Computed values

crystal, space group, system, functional, calculated energy gap [eV], measured
monoclinic ordered InP0.8Sb0.2, "Cm, monoclinic", +1% uniaxial strain along [100], r2SCAN meta-GGA, 0.37, -
ZnTi, P-6m2, -, optB88-vdW, 0.00, -
rhombohedral CaB2HfO6, "R-3c, rhombohedral", -3.6% biaxial strain in the (0001) plane, PBE0+SOC, 7.63, -
tetragonal SrPbP (strontium lead phosphide), "P4/nmm, tetragonal", at 4.5 GPa, HSE06 hybrid DFT, 0.00, -
W2Nb, Cmcm, "+2.4% biaxial strain in the (100) plane, other dimensions held", HISS+SOC, 0.00, -
orthorhombic ordered Cd0.5Zn0.5S0.5Se0.5, "Pmm2, orthorhombic", -, PBEsol+D3(BJ), 0.86, "Cd0.5Zn0.5S0.5Se0.5 (wurtzite, P63mc): band gap 2.43 eV (film, 300 K, optical transmission)"
tetragonal ordered AlW0.5Mo0.5, "P4mm, tetragonal", -, DFT (PBEsol), 0.00, -
Sn2HfSiO6, R3, -2% biaxial strain in the (0001) plane, GW (G0W0 from HSE06), 3.44, -